Calculated properties

Ba4S2SeTe (Pmmm, No. 47) by HSE06 → E_f -2.19 eV per atom
CoPt4Ni (P4/mmm), +1.5% uniaxial strain along [100] by EAM (force field) → energy relative to the unstrained structure 1.707 meV/atom, uniaxial stress (tension positive) 2.636 GPa
Ga3SrZn2 (P6/mmm, No. 191) by PBEsol → single-crystal elastic constant C33 123.4 GPa, single-crystal elastic constant C44 18.52 GPa, free-carrier plasma energy averaged over all directions 7.270 eV, basal-plane Drude plasma energy ħω_p 7.193 eV, intraband plasma frequency ω_p (E ∥ c) 7.423 eV, directionally averaged resistivity–mean free path product 10.17 10⁻¹⁶ Ω m²
delafossite copper aluminum dioxide (R-3m, No. 166) by PBEsol (remark: without LO-TO splitting) → highest Γ-point phonon frequency 753 cm^-1 [experiment: highest zone-centre phonon = 767.2 cm⁻¹ (rhombohedral delafossite, Raman spectroscopy)]
Mg3Se5Zn2 (R-3m, No. 166) by r2SCAN+D3(BJ)-ATM → cell volume per atom 19.5 Å³ per atom
AgPCO (P21/m) by LDA → cell volume per atom 17.8 Å³ per atom
Fe8Pd (I4/mmm, No. 139) by PET-OMat-S (machine-learned potential) → compression modulus 153 GPa
PS2SeZn (P-1, No. 2) by HSE06+D3 → mass density 3.756 g/cc, average nearest-neighbor distance 2.158 Å, a-axis length 6.022 Å, lattice constant b 6.034 Å, unit-cell parameter c 7.444 Å, mean S NN distance 2.017 Å
Bi2Se3 (P21/m) by r²SCAN → computed E_g 1.24 eV [experiment: Bi2Se3 (tetradymite, R-3m): band gap = 0.27 eV (298 K)]
AuCl2IK2Rb2 (P2/m, No. 10) by MACE-MPA-0 (machine-learned potential) → cell volume per atom 39.7 Å³ per atom
CsFr2H4Pt2Rb (Amm2, No. 38) by BEEF-vdW → cell volume per atom 28.4 Å³ per atom
YRu2Ga3 (P6/mmm) by MS2 → density of electronic states g(E) within roughly 0.2 eV on either side of the Fermi level 1.044 states/eV per atom